With DFT (PBEsol), we obtain for ordered Cs0.5Rb1.5Se in P-4m2 a bulk modulus B_0 of 15 GPa.
With PET-OMAD-S (machine-learned potential), we obtain for Pt in Fm-3m a bulk modulus B_0 of 264 GPa. As measured, it has a bulk modulus of 278 GPa.